Simulation summary

According to PBE+D3(BJ), monoclinic VW3Se6Te2 [Pm] has a theoretical bandgap energy of 0.00 eV.
At the DFT (PBEsol) level, monoclinic ordered Ta0.5Nb1.5VC3 [C2/m] (+0.8% uniaxial strain along [010]) shows a longest Nb bond length in the first coordination shell of 2.260 Å and an average lateral strain of -0.176 %.
At the PBE+U level, LiPbCoF6 [P321] shows a magnetic moment per atom of 0.15 μB/atom.
At the DFT-LDA level, TiFeO3 [R3c] (+2.25% biaxial strain in the (0001) plane, other dimensions held) shows a magnetic moment per atom of 0.80 μB/atom.
According to SCAN, hexagonal AgInPCl [P-6m2] (at 4 GPa) has a theoretical bandgap energy of 0.00 eV.
At the DFT (PBEsol) level, rutile molybdenum dioxide [P4_2/mnm] (remark: doubtful) shows an electronic density of states near the Fermi level (within about 0.2 eV) of 0.526 states/eV per atom.
At the PBE+D3(BJ) level, trigonal PtSSe [P3m1] shows a bulk modulus K of 55 GPa.
According to GFN1-xTB (tight binding), trigonal zirconium diselenide [P-3m1] (remark: doubtful: it relaxed to a cell whose proportions differ from the given one's by over 8%) has a volume of 24.5 Å³ per atom.
According to SCAN, Ni2CuSn [Fm-3m] (+2.4% uniaxial strain along [111]) has an electronic density of states near the Fermi level (within about 0.2 eV) of 0.551 states/eV per atom and a Fermi velocity averaged over the Fermi surface of 6.153 10⁵ m/s.
According to DFT-LDA, Mo3IrCuAl3 [P3m1] (+2% biaxial strain in the (0001) plane) has an electronic density of states near the Fermi level (within about 0.2 eV) of 0.549 states/eV per atom.
According to DFT (PBEsol), Ca2Y2CSb2 [P-6m2] (remark: doubtful) has an electronic density of states near the Fermi level (within about 0.2 eV) of 0.096 states/eV per atom.
At the SevenNet-0 (machine-learned potential) level, hexagonal WCr3N4 [P-6m2] (-2.4% biaxial strain in the (11-20) plane, other dimensions held) shows an elastic strain energy of 21.93 meV per atom and a mean biaxial stress (tension positive) of -16.61 GPa.
At the MACE-MPA-0+D3(BJ) (machine-learned potential) level, triclinic In5GaAs2P4 [P1] shows a volume of 25.7 Å³ per atom.
According to vdW-DF-C09, monoclinic Zn5Ge3O8 [Cm] has an electronic density of states near the Fermi level (within about 0.4 eV) of 0.062 states/eV per atom.
At the DFT (PBEsol) level, Cd2ZnSe3 [Imm2] shows an isotropic shear modulus μ (Hill approximation) of 18.80 GPa, a VRH-averaged elastic modulus E of 50.74 GPa, a ν_H of 0.349, a polycrystalline longitudinal sound velocity of 3.815 km s⁻¹ and a S-wave velocity of the polycrystalline material of 1.835 km s⁻¹.
At the DFT-LDA level, pyrite-type magnesium ditelluride [Pa-3] (+3% biaxial strain in the (111) plane, other dimensions held) shows a theoretical bandgap energy of 1.06 eV.
At the DFT (PBEsol) level, InGa5N6 [Cm] shows an electron band mass of 0.14 m0.
According to DFT (PBEsol), orthorhombic ordered Ga0.5Al0.5Sb0.25As0.75 [Fmm2] has a lattice constant a of 8.193 Å, a lattice parameter b of 8.193 Å, a c-axis lattice parameter of 11.56 Å, a ρ of 4.623 g/cm3, an average nearest-neighbor distance of 2.480 Å and a shortest Al nearest-neighbour distance of 2.456 Å.
At the DFT (PBE) level, tetragonal TeMoO6 [P4/mmm] (remark: doubtful) shows an electronic density of states near the Fermi level (within about 0.2 eV) of 0.052 states/eV per atom.
At the PBE+D3(BJ) level, wurtzite aluminum nitride shows a volume of 10.4 Å³ per atom. As measured, it has a volume of 10.43 Å³/atom (diffraction).
At the WC level, antifluorite magnesium stannide [Fm-3m] shows an E_f of -0.23 eV atom⁻¹. As measured, it has a formation enthalpy of -18.3 kcal/mol (298 K).
At the DFT (PBE) level, hexagonal Be2YN2Cl [P-6m2] shows a softest optical mode frequency at q = 0 (negative if unstable) of -30.23 cm^-1, an average ε_∞ of 6.227 and an isotropically averaged refractive index n(λ → ∞) of 2.495.
According to PET-MAD-S 1.6 (machine-learned potential), orthorhombic ordered Ta0.5Nb0.5P [Imm2] has a bulk modulus K of 170 GPa.
At the DFT (PBEsol) level, rhombohedral Li2I3 [R-3c] (at 8 GPa) shows a lattice constant a of 6.277 Å, a c-axis lattice parameter of 19.98 Å, a ρ of 5.768 g/cm3, an average nearest-neighbor distance of 2.690 Å, a shortest Li nearest-neighbour distance of 2.690 Å and a longest Li bond length in the first coordination shell of 3.184 Å.